Calculated properties

SnGeSe2 in R3m by HSE => calculated direct band gap 0.36 eV, calculated SOC-corrected band gap 0.28 eV
Li2Ba3H4OCl2 in I4/mmm by r²SCAN => cell volume per atom 17.9 A^3/atom
Sr10Mg21Ge15 in I4/m by LDA => modulus of rigidity (G) 34 GPa, modulus of elasticity 82 GPa
GdZr6VO16 in P1 by r²SCAN => ΔH_f -3.54 eV per atom
Be2SiO4 in R-3 by DD-r2SCANH => DD-r2SCANH minimum direct gap minus fundamental gap 0.06 eV
Zr2SnN in P6_3/mmc, (0001) face by PET-MAD, on structures that it relaxed and DFT didn't (remark: on the Zr side of (0001), nearest to Zr) => ΔE‡(H2O* dissociation, MLIP//MLIP) 0.29 eV, transition-state energy for H2O dissociation (MLIP energies and geometries) -0.43 eV
Th3As4 in R-3m by HSE => calculated direct band gap 0.30 eV; vs measured: Th3As4 (I-43d): band gap = 0.43 eV (experimental value quoted from the Gmelin handbook)
Nd2NiIn in Cmcm by GGA-PBEsol => modulus of rigidity (G) 23 GPa, modulus of elasticity 59 GPa